crystal, space group, system, lab value, functional, remark, result
Ag2TiO3, P63/mcm, -, -, r²SCAN+U, -, crystal density 6.44 g cm⁻³; decomposition energy (negative if stable) 13 meV per atom
Ga2AlV3O12, P-1, -, -, r2SCAN, -, elastic shear modulus 90 GPa; Young's modulus (Y) 229 GPa
Ru3OsSi4, Im-3m, -, -, PBEsol, -, bulk elastic modulus 287 GPa
half-Heusler ZrPtSn, -, -, -, HSE06, -, calculated bandgap energy 1.30 eV
LiYCd2Te4, P-3m1, -, -, G0W0 with spin-orbit coupling, -, calculated bandgap energy 1.89 eV
TiHg2, P-3m1, -, -, G₀W₀@r²SCAN, -, "G0W0 electron lifetime at 2 eV 1.5 fs; electron λ_inel (2 eV, G₀W₀) 0.6 nm; electron λ_inel (5 eV, G₀W₀) 1.0 nm; G0W0 hole lifetime at 2 eV 3.2 fs; hole IMFP at 2 eV (G0W0) 2.9 nm"
KVCl6, C2/c, -, -, HSE06, -, calculated direct gap Eg^dir 1.77 eV
Na3CrF6 (sodium hexafluorochromate(III)), Ia-3, -, Na3CrF6 (P21/c): volume 12.39 Å³/atom (diffraction), HSE06, -, volume per atom 13.3 A^3/atom
SrMn(CO3)2, R32, -, -, r²SCAN+U, -, maximum atomic magnetic moment μ_max 4.29 Bohr magnetons; spontaneous magnetization 0.00 T; energy change from FM to the most stable non-FM ordering -1 meV per magnetic atom
Cs8AuTl6In5, C2/c, -, -, r²SCAN+rVV10, -, volume per atom 42.7 A^3/atom
Li4Cu8GeSi3, Pm-3m, -, -, r2SCAN, -, bulk elastic modulus 113 GPa
rhombohedral Lu6MoO12, -, -, -, r2SCAN, -, "mean linear thermal expansion coefficient at room temperature within the full quasi-harmonic approximation (r2SCAN) 8.9 ppm/°C; absolute ratio of negative- to positive-Grüneisen mode contributions to thermal expansion at room temperature, calculated with r²SCAN 0.00 %"
ZrBr2 (zirconium dibromide), P63/mmc, -, -, r2SCAN, -, total magnetic moment per atom 0.00 μB per atom
LuCuO2, R-3m, -, -, r²SCAN+U, -, calculated direct gap Eg^dir 3.50 eV
Rb2Na2Sn2Sb2BrCl, R3m, (10-14) face, -, r2SCAN, may be polar, specific surface energy 0.34 J/m2
Sc2Al5Si, P4/mmm, -, -, r²SCAN+rVV10, -, crystal density 3.17 g cm⁻³; decomposition energy (negative if stable) 52 meV per atom; atomization energy per atom 4.43 eV per atom; density of states at the Fermi level 0.37 per eV per atom
ScSnSbO6, Cmmm, -, -, r2SCAN, -, bulk elastic modulus 195 GPa
AcN (actinium nitride), Fm-3m, -, -, r²SCANh, -, total magnetic moment per atom 0.00 μB per atom
AlAs (aluminum arsenide), P63mc, -, "AlAs (F-43m): band gap 2.17 eV (298 K); AlAs (zincblende, F-43m): smallest direct gap 2.95 eV (300 K)", HSE06, -, calculated direct gap Eg^dir 2.69 eV; calculated fundamental gap including spin–orbit effects 2.20 eV
Zn4Al2Te5, I41/amd, (101) face, -, r²SCAN+rVV10, -, specific surface energy 0.56 J/m2
NO2F (nitryl fluoride), C2/c, (001) face, -, r²SCAN+rVV10, -, specific surface energy 0.11 J/m2
Sr4GeSiB4O14, P-4, -, -, "r²SCAN for the defects, against the other code's G0W0 band edges", -, p-type Fermi-level pinning energy relative to the G₀W₀ valence band maximum 2.72 eV; n-type Fermi-level limit below the G₀W₀ conduction band edge 3.67 eV
SrBe4ZrO7, P63mc, -, -, "r²SCAN, at 300 K with vibrations", -, r2SCAN volume at room temperature including vibrational effects 9.52 A^3/atom
CuBe2BS4, Pmn21, -, -, PBEsol, -, ΔHf -0.76 eV per atom